First-principles data

According to DFT (r2SCAN), orthorhombic C4SiTi6 (Cmcm) has a volume of 11.8 Å³/atom.
According to DFT (r2SCAN), orthorhombic FTeY (Cmcm) has a density of 5.24 g/cm³, an energy above competing phases of 33 meV/atom and a cohesive energy of 5.33 eV/atom.
According to DFT (LDA), Ti3Ru (Immm) has a shear modulus of 77 GPa and a Young's modulus of 201 GPa.
At the r²SCANh level, tetragonal Cd7P16Si8Sn (I-4) (NM calculation) shows a density of 3.95 g/cm³.
At the DFT (r2SCAN) level, tetragonal CdO6Sb2(100) surface (P42/mnm) shows a surface energy of 1.06 J/m2.
According to DFT-PBEsol, La7GaTi8Sb8O48 (P312) has a calculated band gap of 2.65 eV.
According to DFT (r2SCAN), the (111) surface of HfTaN (P4/nmm) has a surface energy of 2.50 J/m2.
According to DFT (r2SCAN), orthorhombic AlCo6Mn5(010) surface (Cmmm) has an adsorption energy of O by r2SCAN of -1.10 eV, an adsorption energy of N by r2SCAN of -1.34 eV and an adsorption energy of N less that of O by r2SCAN of -0.24 eV.
According to hybrid DFT (HSE06), tetragonal K2SnSrTe4 (I-42m) has a calculated band gap of 1.63 eV.
Experimentally, HfB2 (P6/mmm) has a volume of 9.90 Å³/atom (diffraction). According to DFT (r2SCAN), AlB2-type HfB2 (P6/mmm) has a volume of 9.9 Å³/atom.
At the DFT (r2SCAN) level, triclinic Ni7Ta3 (P-1) shows a net magnetic moment of 0.00 μB/atom.
At the r²SCAN+rVV10 level, monoclinic CdCuGaS3 (Cm) shows a formation energy of -0.71 eV/atom.